Computed values

Within PBEsol, NiPd5In4 [C2/m, no. 12] (on the lattice of NiAu5In4) is found to have a calculated bandgap energy of 0.00 eV.

Within LC-ωPBE, IrAsF6 [R-3] is found to have a calculated bandgap energy of 9.14 eV.

Li2TaNbO6 [R3, no. 146] was studied in HSE06, where its calculated bandgap energy equals 5.15 eV.

Within HSE06, Pd2CuIn [Fm-3m] is found to have a calculated bandgap energy of 0.00 eV.

Within M06-SX, CdBe4S3Te2 [Imm2, no. 44] (+2.25% shear strain between [001] and [100]) is found to have a calculated bandgap energy of 1.66 eV.

Within HSEsol, Pd2Sn [Cmc2_1, no. 36] is found to have a calculated bandgap energy of 0.00 eV. Experiment gives Pd2Sn (C37, Pnma) a band gap of 0 eV (a metal, no gap).

Mn2SnSe4 [I-42m, no. 121] was studied in HSE06, where its calculated bandgap energy equals 1.86 eV.

Within PBEsol, orthorhombic magnesium silicon nitride (at 4 GPa) is found to have a calculated bandgap energy of 4.25 eV. When MgSiN2 (wurtzite-type superstructure, orthorhombic, Pna21) at ambient pressure is measured, the band gap is 5.6 eV (powder, X-ray absorption and emission spectroscopy).

NbMo3Se7Te [P3m1] (+1% biaxial strain in the (0001) plane) was studied in HSE06+D3(BJ), where its calculated bandgap energy equals 0.00 eV.

Within HSE06+D3(BJ), CCl2OS [P2_1/c, no. 14] is found to have a calculated bandgap energy of 4.40 eV.

CaBe2Ge2-type YIr2Si2 (-1.2% uniaxial strain along [001]) was studied in r2SCAN, where its calculated bandgap energy equals 0.00 eV. In experiments on unstrained YIr2Si2 (P4/nmm), the band gap is 0 eV (a metal, no gap).

Within HSE06+D3, Hf4O4TeS3 [I4mm] (I4mm order with 43% unlike pairs) is found to have a calculated bandgap energy of 2.12 eV.

SrCa2Te3 [C2/c, no. 15] was studied in r2SCAN, where its calculated bandgap energy equals 2.02 eV.

CH4N2Se [P2_1/c, no. 14] was studied in SCAN0, where its calculated bandgap energy equals 5.75 eV.

Within TASK, Pb3SiO5 [I4/mcm, no. 140] (on the lattice of Ba3SiO5) is found to have a calculated bandgap energy of 3.06 eV.

Within PBE0@PBE, cubic lanthanum aluminium oxide [Pm-3m, no. 221] is found to have a calculated bandgap energy of 5.84 eV. Measurements on LaAlO3 (perovskite) find a band gap of 5.6 eV (d-state bandgap).

Pd8Mn [I4/mmm, no. 139] (no spin) was studied in HSE06, where its calculated bandgap energy equals 0.00 eV.

MnReB8 [P2/m] was studied in r2SCAN+SOC, where its calculated bandgap energy equals 0.00 eV.

Within r2SCAN+D3(BJ), LiYBr4 [P2/m] (-1% uniaxial strain along [010]) is found to have a calculated bandgap energy of 3.40 eV.

Sr3Hg2P4 [C2/m, no. 12] (+3% biaxial strain in the (010) plane) was studied in r2SCAN, where its calculated bandgap energy equals 0.00 eV.

Ag5Pd3 [P2/m, no. 10] was studied in AM05, where its calculated bandgap energy equals 0.00 eV.

BiSb3Se3 [R-3m, no. 166] (on the lattice of BiSb3Te3) was studied in optB88-vdW, where its calculated bandgap energy equals 0.00 eV.

HfNbCrN3 [C2/c, no. 15] was studied in r2SCAN, where its calculated bandgap energy equals 0.00 eV.

Within HSE06+D3(BJ), Ti2Pt3S4Se6 [P3m1, no. 156] (at 8 GPa) is found to have a calculated bandgap energy of 0.00 eV.